DFT results

At the hybrid DFT (HSE06) level, B2 PdAl shows a formation energy of -1.02 eV/atom. As measured, PdAl (phase not stated) has a formation enthalpy of -180 kJ/mol.

According to r2SCAN+D4, monoclinic cerium orthophosphate has a formation energy of -3.29 eV/atom. In experiments on it, the formation enthalpy is -464.6 kcal/mol (monazite).

At the AM05 level, indium tribromide (InBr3) (No. 12) (remark: it relaxed far from the starting structure) shows a formation energy of -0.84 eV/atom. As measured, InBr3 (C2/m) has a formation enthalpy of -428.8 kJ/mol (at 298 K).

At the revPBE level, vacancy-ordered double perovskite cesium hexabromotellurate shows a formation energy of -1.10 eV/atom.